Calculated properties

Within GFN1-xTB (tight binding), AlGa3BP5 (Imm2, no. 44) is found to have a lowest q = 0 optical phonon frequency ν_opt (minus sign if imaginary) of 68.67 cm-1. Within PET-OMAD-S (machine-learned potential), ω-Nb (P6/mmm) (+3% uniaxial strain along [1-100], other dimensions held) is found to have an energy relative to the unstrained structure of 10.61 meV/atom and a stress along the uniaxial loading direction (positive for tension) of 6.444 GPa. Within r²SCAN+D3(BJ), SnTiS2Te2 (P3m1, no. 156) is found to have a volume of 25 Å³ per atom. ilmenite TiCoO3 was studied in PBEsol+SOC, where its D(E) averaged from about 0.2 eV below to about 0.2 eV above EF equals 0.627 states/eV per atom, its maximum local spin moment equals 2.528 μ_B and its maximum absolute local orbital moment equals 0.164 μ_B. In the lab, it shows an ordered moment of 3.08 μB (for Co, at 1.5 K, by neutron diffraction, on a powder). Within WC, delafossite YCuO2 (R-3m) (+1% biaxial strain in the (11-20) plane) is found to have an energy relative to the unstrained structure of 2.494 meV/atom and an average of the two in-plane principal stresses (tension taken as positive) of 2.608 GPa. Within DFT-r2SCAN, NbAlPb2O6 (I4/m, no. 87) is found to have an enthalpy of formation of -2.4 eV per atom. B2 ScPt (Pm-3m) was studied in DFT-PBEsol, where its lattice parameter along the a axis equals 3.260 angstrom, its mass per unit volume equals 11.51 g/cm^3 and its mean NN distance equals 2.823 angstrom. When it is measured, a = 3.268 Å. Within DFT-PBEsol, Ni2ScP2 (P-3m1, no. 164) is found to have a Voigt–Reuss–Hill shear modulus of 58.82 GPa, an E_Hill of 155.3 GPa, a c11 of 221.3 GPa, a c12 of 98.69 GPa, a c13 of 112.2 GPa and a c33 of 205.4 GPa.